DFT results

SevenNet-0 (machine-learned potential) predicts that ordered MnAl0.5In0.5 [P4/mmm] has a lowest optical phonon at the zone centre (negative if imaginary) of 102.6 cm⁻¹. DFT (PBEsol) gives double perovskite Ba2MgUO6 (ε_biax = +1% in the (111) plane) (remark: without LO-TO splitting) a highest zone-center phonon frequency of 738 cm⁻¹. In experiments on unstrained Ba2MgUO6 (Fm-3m), the highest zone-centre phonon is 753 cm⁻¹ (powder, Raman). DFT-LDA predicts that Mn1 Pd1 [P4/mmm] has a volume of 13 Å³ per atom. As measured, it has a volume of 14.84 Å³/atom (diffraction). r²SCAN+rVV10 gives C6H8Br2N2Ni [P2/c] a formation energy of -0.2 eV per atom. DFT (PBEsol) gives GaAl5As6 [Pmm2] (+2.4% biaxial strain in the (001) plane) (remark: without LO-TO splitting) a highest zone-center phonon frequency of 362 cm⁻¹. optB88-vdW gives CrMo3 [Fm-3m] (at 5 GPa) a Poisson's ratio (Hill average) of 0.314, a longitudinal speed of sound in a polycrystal of 6.677 km/s, a transverse speed of sound in a polycrystal of 3.474 km/s and an elastic Debye temperature of 473.5 K. DFT (PBEsol) predicts that Co2 Fe3 Mn1 [P-3m1] has a net magnetic moment of 2.1 μB per atom. r²SCAN+rVV10 gives Hf1 S1 Se5 Sn2 [P3m1] a volume of 26 Å³ per atom. DFT (PBEsol) gives Hg3 Pb1 S2 Se2 [Fmm2] (remark: without LO-TO splitting) a highest zone-center phonon frequency of 255 cm⁻¹. rSCAN predicts that Ca2Ga2O5 [Ima2] has a mean electron effective mass of 0.33 electron masses. DFT (r2SCAN) gives ordered Ti0.75Hf0.25C [Cmmm] a longest distance from C to its first shell of neighbours of 2.247 Å. DFT (PBEsol) gives Ti [R-3m] (+0.8% [1-100] uniaxial strain) a volume of 17 Å³ per atom. When unstrained Ti (P63/mmc) is measured, the volume is 17.64 Å³/atom (diffraction). DFT (r2SCAN) predicts that MnIrNiAl [Pmmm] (remark: doubtful: it relaxed to a cell whose proportions differ from the given one's by over 8%) has a net magnetic moment of 1.2 μB per atom. DFT (PBEsol) gives Ag3Au5Al6 [Amm2] (at 10 GPa) a volume of 15 Å³ per atom. DFT (r2SCAN) gives Au5 Zn1 [P-62m] a formation energy of -0.1 eV per atom. HISS gives Ag2 Co5 Ir1 [Amm2] a net magnetic moment of 1.3 μB per atom.